First-principles data

## BN [P-6m2, no. 187], two-dimensional crystal, 2 ML
rev-vdW-DF2 results
⟨d_NN⟩: 1.449 Å
distance between the outermost atomic planes: 3.283 Å
average spacing between adjacent layers: 3.282 Å

## umangite (Cu3Se2), (100) face, 12.8 Å thick film
DFT-PBE results
⟨d_NN⟩: 2.381 Å
slab thickness between the outermost nuclei: 12.50 Å
shortest interatomic distance: 2.314 Å

## SSeSn [P21/m, no. 11]
HSE06@PBE results
calculated direct gap E_g,dir: 1.534 eV

## CrF2 (chromium fluoride) [P21/c, no. 14], (001) face, 4.7 Å thick film
DFT-r2SCAN results
maximum local spin moment: 3.767 μB

## Sn2GeSiO8 [Cmm2], (010) surface, 9.6 Å film
HSE06@PBE results
calculated energy gap: 2.5 eV

## ordered InP0.75As0.25 (010) [Cm, no. 8], 4.2 Å thick film
DFT-PBEsol results
VBM depth below vacuum: 5.5 eV

## LiBiTi2O6 (lithium bismuth titanium oxide) [Pm, no. 6], neutral oxygen monovacancy (V_O) (next to 2 Ti), 30 atoms/cell
DFT-r2SCAN results
calculated largest gap near E_F: 1.498 eV
calculated energy separation between the highest filled and lowest empty states: 1.492 eV

## BiKNaNbO6 [F-43m, no. 216]
PW91 results
remark: doubtful: it includes the strain energy of another functional's geometry
heat of formation: -1.8 eV/atom

## HgZnTe2 [R3m], (11-20) surface, 9.1 Å film
DFT-PBE results
⟨d_NN⟩: 2.688 Å
slab thickness between the outermost nuclei: 7.628 Å
shortest interatomic distance: 2.630 Å

## 2-MnP4 [P-1, no. 2]
PET-OMat-S (machine-learned potential) results
heat of formation: -0.4 eV/atom

## CdSnO3 (cadmium tin oxide) [C2/m, no. 12]
revPBE results
heat of formation: -1.2 eV/atom

## GeHfO8SiSn [P-1, no. 2]
MACE-MPA-0 (machine-learned potential) results
atomic volume: 11 Å3/atom

## dhcp Co [P63/mmc, no. 194]
DFT (LDA) results
density of states N(E) averaged over approximately E_F ± 0.2 eV: 0.941 states/eV per atom
spin polarization near the Fermi level: -61.67 %
maximum local spin moment: 1.611 μB
observed: Co (phase not stated): ordered moment = 1.71 μB (for Co, net of 3d and 4s parts, neutron diffraction)

## Co3NiSi4 [P21], (100) surface, 8.9 Å film
DFT-r2SCAN results
remark: doubtful: it includes the strain energy of another functional's geometry
E_surf: 2.4 J m-2

## karrooite (MgTi2O5) [Cmcm], (001) surface, 15.2 Å film
AM05 results
EA: 3.8 eV

## alpha-quartz O2Si, neutral oxygen monovacancy (V_O), 27-atom host supercell, O-rich regime
MACE-MPA-0 (machine-learned potential) results
defect formation enthalpy ΔH_f: 6.0 eV

## K4SeTe [R-3m], (11-20) surface, 11.1 Å film
DFT-PBE results
EA: 1.9 eV

## ordered Sc0.25In0.75N [Pm-3m, no. 221]
PW91 results
calculated energy gap: 0.0 eV

## YSc2N3 [P-3m1]
TPSS results
density of states N(E) averaged over approximately E_F ± 0.4 eV: 0.036 states/eV per atom

## AsBr3CaSr2 [P4/mmm, no. 123]
DFT-r2SCAN results
heat of formation: -2.2 eV/atom

## RuSbAs [Pmn21], under -1% of biaxial strain in the (010) plane (on the ordered crystal's own axes)
HSE06@PBE results
calculated largest gap near E_F: 0.631 eV
calculated energy separation between the highest filled and lowest empty states: 0.631 eV

## GeSi2N4 [P21/m], neutral Ge-on-Si antisite (site 1 of 2), 28-atom cell, from the pure elements
PET-OMat-S (machine-learned potential) results
defect formation enthalpy ΔH_f: 2.6 eV

## ThPt2 [Fd-3m], Sr substituting for Th, 1 in 8
PET-OMat-S (machine-learned potential) results
ΔE_sub: 0.2 eV

## Co4Ag3Pd [R-3m]
EAM (force field) results
elastic stiffness constant C44: 48.67 GPa
maximum zone-centre vibrational frequency of the computational cell: 257.8 cm-1
Poisson's ratio (Voigt–Reuss–Hill average): 0.352
longitudinal wave velocity of the polycrystalline aggregate: 4.922 km/s
v_t (polycrystal): 2.349 km/s
θ_D from elastic constants: 326.5 K

## 3C-CSi (110) [F-43m, no. 216], H-terminated 6.2 Å slab
DFT-PBEsol results
EA: 2.8 eV

## tiemannite (HgSe), (110) face, 6.5 Å thick film
rSCAN results
VBM depth below vacuum: 5.6 eV
observed: HgSe (F-43m): ionisation energy = 5.8 eV (photoelectric threshold)

## MoSe2Te2W [P-6m2, no. 187], neutral tungsten-on-molybdenum antisite defect (W_Mo), supercell size: 24 atoms, reference: pure elements
r2SCAN+rVV10 results
remark: doubtful: it includes the strain energy of another functional's geometry
defect formation enthalpy ΔH_f: 0.7 eV

## MgZn2S3 [Cm], (010) surface, 5.7 Å film
HSE06@PBE results
VBM depth below vacuum: 6.6 eV

## ilmenite LiNbO3
PBE0@PBE results
calculated largest gap near E_F: 6.587 eV
calculated energy separation between the highest filled and lowest empty states: 6.587 eV
observed: LiNbO3 (R3c): band gap = 3.88 eV (UV absorption edge)

## H4MoN2Si [Amm2, no. 38], two-dimensional crystal, number of layers: 1
DFT (LDA) results
EA: 4.8 eV

## columbite-type O2Sn
PW91 results
remark: doubtful: it includes the strain energy of another functional's geometry
heat of formation: -1.7 eV/atom
observed: O2Sn (tetragonal, P42/mnm): formation enthalpy = -580.7 kJ/mol (298 K)

## Mo3S4Se2 [Cm, no. 8]
PET-MAD-S 1.6+D3(BJ) (machine-learned potential) results
lowest q = 0 optical phonon frequency ν_opt (minus sign if imaginary): 110.5 cm-1